## HfO2: polar orthorhombic HfO2 with 2 H added, in charge state +2, structure 2ea8aa
Our DFT code (PBEsol) results
energy difference ΔE with respect to the starting configuration: -0.69 eV

## tetragonal ZrVAs (I4/mmm), (0 0 1) facet
r2SCAN+rVV10 results
vacuum work function: 2.91 eV

## orthorhombic ScVO4 (Cmcm)
r2SCAN+rVV10 results
mass density: 3.45 g/cc
E_coh per atom: 6.58 eV per atom
measured: ScVO4 (I41/amd): density = 3600 kg/m³

## 10^20.43 cm⁻³ Nb-doped WS2 from growth at 1100 °C and anion share 1
VASP (PBEsol with hybrid band edges) results
remark: an upper limit
log₁₀ of the charge carried by compensating defects in e per cm³: 12

## monoclinic Ce4H(NH2)3N4 (Cm)
DFT-PBEsol results
atomic volume: 10.7 Å^3/atom

## SnS, doped with 10^17.9 cm⁻³ Ga, grown at 295 °C with anion share 1 and 10^−2.5 bar of hydrogen, annealed at 275 °C
VASP (PBEsol) results
remark: hydrogen from H2 or its compound with the anion, whichever gives it the lower chemical potential
decimal logarithm of the hole number density per cubic centimetre: 18.93
log₁₀ of the charge carried by compensating defects in e per cm³: 16.08
dopant supersaturation: 0.458 eV

## MnFeCo4Ge2 (R-3m)
DFT-r2SCAN results
magnetization M: 1.38 μB/atom

## zinc-blende GaSb, (1 0 0) facet
r2SCAN+rVV10 results
surface energy σ: 0.87 J m-2

## crystal of CuGaSe2 grown at anion share 1, copper share 1 and a temperature of 490 °C, with beryllium doping of 10^19.23 per cm³
HSE with 33% exact exchange results
decimal logarithm of the hole number density per cubic centimetre: 19.22
acceptor depth: 0.0408 eV
dopant supersaturation: -0.0997 eV

## monoclinic Ca3La8N9H2 (C2/m)
r2SCAN+rVV10 results
atomic volume: 17.8 Å^3/atom

## InAs: InAs with 4 As added, in charge state +1, structure 7b50f1
Our DFT code (PBEsol) results
energy difference ΔE with respect to the starting configuration: 2.42 eV

## LaNi2Si2 (I4/mmm), (103) surface, no spin
DFT-r2SCAN results
vacuum work function: 3.83 eV

## NiAs-type CoSb (P63/mmc)
DFT-r2SCAN results
formation energy: -0.02 eV per atom
measured: formation enthalpy = -39.19 kJ/mol (powder, 298 K, high-temperature direct synthesis calorimetry)

## weberite Pb2Sb2O7 (Ima2)
DFT-r2SCAN results
formation energy: -1.50 eV per atom

## monoclinic LiInW2O8 (C2/c)
DFT-r2SCAN results
magnetization M: 0.00 μB/atom

## OsPt3B (R-3m)
DFT-r2SCAN results
mass density: 19.58 g/cc
energy above the lowest-energy combination of other phases: 116 meV atom⁻¹
E_coh per atom: 6.34 eV per atom
Fermi-level density of states: 1.18 per eV per atom

## tetragonal Gd2RuPd (P4/mmm)
DFT-r2SCAN results
remark: the magnetic order is undecided
magnetization M: 1.73 μB/atom

## tetragonal LaIn (I4/mmm), ion: H, by: interstitial
the learned potential PET-OMat (on structures that it relaxed and DFT didn't) results
ML-potential diffusion barrier for interstitial H: 0.32 eV
E_m (H_i, 3D, MLIP): 0.37 eV

## elpasolite Cs2NaLuCl6
r2SCAN+rVV10 results
atomic volume: 29.4 Å^3/atom

## Ca in 10 nm of Ga20In16N36
VASP (PBE+U) results
defect level above the VBM: 0.4694 eV
electron-capture barrier energy: 0.484 eV
log10(τ_SRH): -4.09 s
log₁₀ of the internal quantum efficiency at a current density of 10 A/cm²: 1.91 %

## tetragonal CsRu2As2 (I4/mmm)
r2SCAN+rVV10 results
mass density: 6.78 g/cc
energy above the lowest-energy combination of other phases: -67 meV atom⁻¹
E_coh per atom: 4.54 eV per atom
Fermi-level density of states: 0.53 per eV per atom

## ThCr2Si2-type LuIr2Si2 (I4/mmm)
r2SCAN+rVV10 results
mass density: 12.88 g/cc
energy above the lowest-energy combination of other phases: -72 meV atom⁻¹
E_coh per atom: 7.00 eV per atom
Fermi-level density of states: 0.33 per eV per atom

## tetragonal TlBiF4 (P4/mmm), element: F, temperature: 800, vacancies: 0
PET-MAD corrected by r2SCAN, by classical dynamics results
log D_tr (or upper bound) for F in the ideal lattice from DFT-corrected MLIP MD at T = 800 K: -4.84 cm²/s
log σ_ion (or upper bound) for F in the ideal lattice at T = 800 K: 0.26 log₁₀ of S/cm
E_a for F diffusion (perfect lattice, DFT-corrected MLIP-MD): 0.23 eV

## tetragonal YZrTe (I4/mmm), (1 1 2) facet
r2SCAN+rVV10 results
surface energy σ: 1.29 J m-2

## Ca6Sn2ON (Fm-3m)
DFT-r2SCAN results
formation energy: -1.40 eV per atom

## Ge grown at 900 °C and doped with Ga to 10^20.63 cm⁻³
Our DFT code (r2SCAN) results
decimal logarithm of the hole number density per cubic centimetre: 20.63
log10 of the solubility limit in cm⁻³: 20.94

## TlScSe2 (R-3m), (11-20) surface
HSE06, with the vacuum from r2SCAN+rVV10 results
HSE06 depth of the valence band maximum below the vacuum level: 4.16 eV
electron affinity (EA) from the HSE06 hybrid functional: 3.26 eV

## B2 HfCo (Pm-3m)
DFT-r2SCAN results
mass density: 12.39 g/cc
E_coh per atom: 5.96 eV per atom
Fermi-level density of states: 0.38 per eV per atom

## Cs2PtI4 (P4/mmm)
r2SCAN+rVV10 results
magnetization M: 0.00 μB/atom

## BaSrPa2Ir4 (P21/m), (001) surface
DFT-r2SCAN results
surface energy σ: 0.27 J m-2

## cubic ScF3, (1 0 0) facet
r2SCAN+rVV10 results
surface energy σ: 0.74 J m-2

## monoclinic CsInS3 (P21/c)
DFT-HSE06 results
theoretical minimum vertical gap between the valence and conduction bands: 3.24 eV